First-principles data

With MACE-MPA-0 (machine-learned potential), we obtain for Al₄Ga₂PtY (P4/mmm) an average volume per atom of 18.5 A^3/atom.

Measurements on WNa2O4 (Fd-3m) find a volume of 13.59 Å³/atom (298 K, diffraction). With MACE-MPA-0 (machine-learned potential), we obtain for WNa₂O₄ (R3̄) an average volume per atom of 19.6 A^3/atom.

Calculations on GaNiSc₂ (P4/mmm) with PBEsol yield an average volume per atom of 16.8 A^3/atom.

Calculations on HfAg (P4/nmm) with GAM yield an average volume per atom of 20.3 A^3/atom.

Calculations on Mn2Cr6Co (Immm) with r2SCAN (remark: doubtful) yield an average volume per atom of 13.4 A^3/atom.

Calculations on In₃NiPd (P3̄m1) with r2SCAN+rVV10 yield an average volume per atom of 18.5 A^3/atom.

Calculations on Pd₂RhNi₇ (C2) with r2SCAN yield an average volume per atom of 11.9 A^3/atom.

Calculations on Be₄SO₃ (Imma) with r2SCAN yield an average volume per atom of 9.0 A^3/atom.

With vdW-DF3-opt1, we obtain for Al₃Ir₂La₂ (C2/m) an average volume per atom of 20.6 A^3/atom.

Measurements on AlWO4 (C2/m) find a volume of 9.78 Å³/atom (diffraction). Calculations on AlWO₄ (C2/m) with MACE-MPA-0 (machine-learned potential) (remark: doubtful) yield an average volume per atom of 10.6 A^3/atom.

With r2SCAN, we obtain for Cu₉Ag (Cmmm) an average volume per atom of 12.1 A^3/atom.

With HSE06, we obtain for VZnPt7 (Imm2) an average volume per atom of 14.7 A^3/atom.

With GAM, we obtain for CaO₂ (Immm) an average volume per atom of 13.3 A^3/atom.

Calculations on Ti3MoCu2 (P4/mmm) with EAM (force field) (remark: doubtful: it relaxed to a cell whose proportions differ from the given one's by over 8%) yield an average volume per atom of 15.4 A^3/atom.

Calculations on Ni₄BC (I422) with r2SCAN yield an average volume per atom of 8.5 A^3/atom.

With PBEsol, we obtain for InSc₂YN₄ (P2/m) an average volume per atom of 12.3 A^3/atom.